Calculated properties

1. rhombohedral Br3Cs3I3Lu [R3m, #160], at p = 1 GPa: HSE06@PBE calculated lowest direct bandgap 4.770 eV
2. Ga2SiTe [P3m1]: HSE calculated lowest direct bandgap 0.222 eV
3. FeAs2 [Pnnm]: DFT-LDA calculated lowest direct bandgap 0.444 eV
4. Ba2PCl [R-3m], +0.8% uniaxial strain along [11-20]: HSE06@PBE calculated lowest direct bandgap 1.822 eV
5. monoclinic CdHgS4Zn2 [Cm, #8], biaxial ε∥ = -1%, (100) plane: HSE06@PBE calculated lowest direct bandgap 1.866 eV
6. trigonal S5Se3Sn4 [P3m1, #156]: PBEsol0 calculated lowest direct bandgap 2.060 eV; vs measured: SnS1.25Se0.75 (alloy, P-3m1): optical gap = 1.71 eV (300 K, piezoreflectance)
7. hexagonal Cl3F3Lu2 [P-6m2, #187]: GGA-PBE calculated lowest direct bandgap 4.460 eV
8. monoclinic Ge5HfN8 [Pm, #6]: rev-vdW-DF2 calculated lowest direct bandgap 1.629 eV
9. monoclinic indium digermanate, at p = 5 GPa: mBJ calculated lowest direct bandgap 4.324 eV; vs measured: In2Ge2O7 (C2/m) at ambient pressure: band gap = 4.43 eV
10. chalcopyrite lithium gallium ditelluride [I-42d, #122]: PBE+D3 calculated lowest direct bandgap 1.666 eV; vs measured: band gap = 2.31 eV (chalcopyrite)
11. rhombohedral lithium indate (LiInO2) [R-3m, #166], +1.5% [0001] uniaxial strain, lateral dimensions fixed: GGA-PBEsol calculated lowest direct bandgap 2.428 eV
12. orthorhombic GaSeTeTl [Fmmm, #69], +1.6% [100] uniaxial strain: HSE06@PBE calculated lowest direct bandgap 0.671 eV
13. tetragonal Hf2KLaO6 [I-42m, #121]: HSE06@PBE (remark: doubtful) calculated lowest direct bandgap 6.012 eV
14. trigonal GeSi [P3m1, #156]: GFN1-xTB (tight binding) calculated lowest direct bandgap 0.269 eV
15. 2H-elemental silicon, biaxial ε∥ = +1%, (10-10) plane: GW (G0W0@LDA) calculated lowest direct bandgap 1.503 eV; vs measured: unstrained Si (Fd-3m): smallest direct gap = 3.37 eV (0 K, at Gamma point)
16. Pb2SSe [P4/nmm]: WC (remark: doubtful: the result may owe much to the strain of another method's geometry) calculated lowest direct bandgap 0.279 eV; vs measured: PbS0.5Se0.5 (alloy, Fm-3m): band gap = 0.33 eV (300 K)
17. CaMg2As2 [P-3m1], +0.8% biaxial strain in the (0001) plane: HSE06@PBE calculated lowest direct bandgap 2.287 eV
18. Na2O [Fm-3m]: GW (G0W0@LDA) calculated lowest direct bandgap 3.861 eV
19. kyanite (Al2O5Si), +1.5% [001] uniaxial strain: HSE06@PBE calculated lowest direct bandgap 7.753 eV; vs measured: unstrained Al2O5Si (kyanite, P-1): band gap = 9.4 eV (300 K, normal-incidence specular reflectance)
20. osarsite (AsOsS) [P21/c, #14]: PW91 calculated lowest direct bandgap 1.493 eV
21. rhombohedral As4Ga5P [R3m, #160], biaxial ε∥ = +1%, (0001) plane: GGA-PBE calculated lowest direct bandgap 0.254 eV; vs measured: unstrained GaP0.2As0.8 (alloy, F-43m): band gap = 1.65 eV (300 K, direct, electroreflectance)
22. theta-aluminium oxide, -1.6% [010] uniaxial strain: HSE06@PBE calculated lowest direct bandgap 7.136 eV; vs measured: unstrained Al2O3 (sapphire, R-3c): band gap = 9.0 eV
23. Pb2HfTiO6 [P21/c]: HSE calculated lowest direct bandgap 2.500 eV
24. CdI2-type magnesium diiodide, biaxial ε∥ = +1%, (0001) plane: PBE+D3(BJ) calculated lowest direct bandgap 3.606 eV